Simulation summary

defect chalcopyrite HgAl2Se4 [I-4], +3% (110) biaxial strain by PBEsol => computed bandgap 1.26 eV
GdC2 [I4/mmm] by PBEsol (remark: not the ground state) => electronic density of states near the Fermi level (within about 0.2 eV) 0.337 states/eV per atom, Fermi-surface average of vF 6.799 10⁵ m/s, DOS spin polarization near EF -29.72 %, highest spin magnetic moment among all atomic sites 6.736 Bohr magnetons
alpha-Cr by SevenNet-l3i5 (machine-learned potential) => longitudinal wave speed cL in a polycrystal 7.085 km s⁻¹, aggregate shear-wave velocity VS 3.434 km s⁻¹, θD^el 507.4 K; vs observed: longitudinal speed of sound = 6608 m/s, or 6.608 km/s (293 K), transverse speed of sound = 4.005 km/s (polycrystal, 293 K), Debye temperature = 600 K (calorimetric)
Nb3TiN4 [P-6m2] by PBE => electronic density of states near the Fermi level (within about 0.2 eV) 0.352 states/eV per atom
Ge5Si [P-3m1], biaxially strained by -3% in the (0001) plane, cell otherwise fixed by SCAN => energy difference ΔE with respect to the unstrained lattice 27.89 meV per atom, average in-plane stress (σxx + σyy)/2 (tensile > 0) -7.274 GPa
Li3AuF4 [I4/mmm] by PET-MAD-S 1.6 (machine-learned potential) (remark: without LO-TO splitting) => highest optical phonon frequency at Γ 549 cm⁻¹
Ta4Nb2C3N3 [P-62m] by PBE+rVV10L => electronic density of states near the Fermi level (within about 0.4 eV) 0.507 states/eV per atom
PbGeCS [P3m1] by PBE+D3(BJ) => E_f 0.41 eV per atom
Ni3Ag3Sn2 [Pm], +2% (001) biaxial strain by PET-OMat-S (machine-learned potential) => cell volume per atom 16.5 Å^3/atom
Ta5NbC3 [Cm], -1% biaxial strain in the (100) plane by r²SCAN => electronic density of states near the Fermi level (within about 0.2 eV) 0.228 states/eV per atom, energy difference ΔE with respect to the unstrained lattice 4.460 meV per atom, average in-plane stress (σxx + σyy)/2 (tensile > 0) -5.363 GPa
GaAlAsSb [Pmm2] by PBEsol => shear modulus (VRH average) 34.16 GPa, E_VRH 86.16 GPa
MgInAlO4 [Imma], -1% strain applied along the [001] axis by PBEsol => longest Al bond length in the first coordination shell 1.995 Å, ⟨ε⊥⟩ 0.386 %